r2SCAN meta-GGA run on Zr2S3 (space group R-3), neutral Zr vacancy (site 1 of 3), 40-atom cell finished: density of states within about 0.4 eV of the Fermi level = 0.403 states/eV per atom
vdW-DF-cx run on SrCaMg (space group P-1, triclinic) finished: density of states within about 0.4 eV of the Fermi level = 1.048 states/eV per atom
optB88-vdW run on normal spinel NiAl2O4, tin substituting for aluminum, 1 of 16 replaced (remark: doubtful: the run may have ended in a false, metastable or unconverged electronic or spin state) finished: density of states within about 0.4 eV of the Fermi level = 0.502 states/eV per atom, spin polarisation near the Fermi level = -39.33 %, net spin moment of the cell = 11.35 μB, largest spin moment on one atom = 1.521 μB
r²SCAN+SOC run on Ti3Ru2 (space group P4/mmm, tetragonal) finished: density of states within about 0.4 eV of the Fermi level = 0.552 states/eV per atom
MS-PBEl run on CuAl2O4 spinel finished: density of states within about 0.4 eV of the Fermi level = 0.426 states/eV per atom, spin polarisation near the Fermi level = -95.41 %, largest spin moment on one atom = 0.674 μB
r²SCAN+rVV10 run on ScRhNiZn (space group F-43m, cubic) finished: density of states within about 0.4 eV of the Fermi level = 0.448 states/eV per atom
DFT (PBEsol) run on D03 Fe3Si finished: density of states within about 0.4 eV of the Fermi level = 0.925 states/eV per atom, spin polarisation near the Fermi level = 19.67 %, shear modulus (Hill average) = 111.6 GPa, Young's modulus (Hill average) = 287.6 GPa, elastic constant C11 = 310.6 GPa, elastic constant C12 = 184.8 GPa [measured: shear modulus 88 GPa (experimental value quoted from Rausch and Kayser), Young's modulus 228 GPa (experimental value quoted from Rausch and Kayser), C11 232 GPa (single crystal, 293 K, ultrasonic), C12 156 GPa (single crystal, 293 K, ultrasonic)]
r²SCAN+SOC run on Pd5SnSi (space group P4/mmm, tetragonal) finished: density of states within about 0.4 eV of the Fermi level = 0.199 states/eV per atom
HSE06 hybrid DFT run on TaPd9Ga2 (space group I4/mmm, tetragonal) finished: density of states within about 0.4 eV of the Fermi level = 0.258 states/eV per atom
r2SCAN meta-GGA run on Ca2Pt3Zn (space group R-3m, rhombohedral), neutral interstitial nitrogen, 24-atom host supercell finished: density of states within about 0.4 eV of the Fermi level = 0.337 states/eV per atom
DFT-LDA run on In7Sn3 (space group P6_3mc, hexagonal), magnesium substituting for indium (6-fold site), 1 of 28 replaced finished: density of states within about 0.4 eV of the Fermi level = 0.494 states/eV per atom
rVV10 run on 4Hb-TaS2 (space group P6_3/mmc, hexagonal) finished: density of states within about 0.4 eV of the Fermi level = 0.543 states/eV per atom